AgNiPdSn (P3m1); GGA-PBE; average electron speed at the Fermi level: 3.594 10⁵ m/s
cubic perovskite SrNbO3, -1.5% biaxial strain in the (110) plane; GGA-PBE; volume per atom: 13 A^3/atom; vs measured: unstrained SrNbO3 (Pnma): volume 13.07 Å³/atom (diffraction)
ZrTaSnSe6 (P3m1), at 4 GPa; DFT-LDA; calculated band gap: 0.0 eV
ordered Mg0.75Cd0.25Ge0.5Si0.5N2 (P1); GGA-PBE; average electron effective mass: 0.26 m_0
zinc-blende aluminum antimonide, -1.6% uniaxial strain along [110]; GGA-PBEsol; volume per atom: 29 A^3/atom; vs measured: unstrained AlSb (F-43m): volume 28.86 Å³/atom (diffraction)
tungsten disulfide, two-dimensional (2D) nanosheet, -1.5% biaxial strain in its plane; Stillinger-Weber (force field); lowest optical phonon frequency at Γ (imaginary shown as negative): 277.7 cm^-1
Ti4PtAl7 (Pmmm); GGA-PBE; mass density: 5.042 g/cm³; ⟨dNN⟩: 2.770 Å; cell parameter a: 3.910 Å; unit-cell parameter b: 3.960 Å; lattice constant c: 12.24 Å; mean distance between the platinum site and the 12 closest atoms: 2.803 Å
InBN2 (R-3m); GGA-PBE; mass density: 6.992 g/cm³; ⟨dNN⟩: 2.008 Å; cell parameter a: 2.901 Å; lattice constant c: 15.02 Å; mean distance between the boron site and the 6 closest atoms: 1.907 Å
CsKAgBiBr6 (F-43m), +1.5% biaxial strain in the (110) plane; GGA-PBEsol; mass density: 4.571 g/cm³; ⟨dNN⟩: 2.990 Å; smallest first-neighbour distance of potassium: 3.881 Å; first-shell K bond distance (max.): 4.003 Å; strain along the (110) plane normal: -1.578 %
ordered AuIn0.5Ga0.5O2 (C2/m); MACE-MPA-0 (machine-learned potential) (remark: without LO-TO splitting); highest Γ-point phonon frequency: 541 cm^-1
MoGeSi (Cmcm), +2% biaxial strain in the (010) plane; r2SCAN+rVV10 (remark: doubtful); density of states within about 0.2 eV of the Fermi energy: 0.090 states/eV per atom
Li2NbBiO6 (R3); HSE06@PBE; calculated direct band gap: 2.983 eV
KLiMnF4 (P63); PBE+U; volume per atom: 18 A^3/atom
ordered NaBr0.25Cl0.75 (Pm-3m), +3% biaxial strain in the (001) plane; r2SCAN+D3(BJ); calculated direct band gap: 5.597 eV
AlB5As6 (Amm2); GFN1-xTB (tight binding); lowest optical phonon frequency at Γ (imaginary shown as negative): -265.6 cm^-1
cadmium iodide, two-dimensional (2D) nanosheet, +1.5% biaxial strain in its plane; WC; ΔE vs. the undeformed cell: 2.692 meV atom⁻¹; mean in-plane 2D stress (positive = tensile): 0.529 N/m
Mn2NbMoO8 (Pm); GGA-PBE; mass density: 5.341 g/cm³; ⟨dNN⟩: 1.928 Å; cell parameter a: 4.719 Å; unit-cell parameter b: 2.978 Å; lattice constant c: 9.442 Å; lattice angle β of the conventional cell: 90.40 °
ordered Mg0.25Zn0.75O (Amm2), -1.2% uniaxial strain along [010]; HSE06@PBE; calculated direct band gap: 2.983 eV; vs measured: Mg0.25Zn0.75O (alloy, wurtzite, P63mc): band gap 3.8 eV (film, 300 K, optical absorption)
boron nitride (Fmm2); rev-vdW-DF2; average electron effective mass: 0.48 m_0
NbPBr (P3m1); PBE+D3(BJ); density of states within about 0.2 eV of the Fermi energy: 0.873 states/eV per atom; average electron speed at the Fermi level: 2.978 10⁵ m/s
ZrVMo2Si4 (Pmm2), on the lattice of ZrTiMo2Si4; GGA-PBEsol; density of states within about 0.2 eV of the Fermi energy: 0.587 states/eV per atom
YNi2Si2 (I4/mmm); PW91; density of states within about 0.2 eV of the Fermi energy: 0.625 states/eV per atom
silver sulfide bromide (R3); DFT-LDA; volume per atom: 20 A^3/atom
antimony sulfobromide (Pnma); r2SCAN+D3(BJ); calculated direct band gap: 2.116 eV; vs measured: band gap 2.22 eV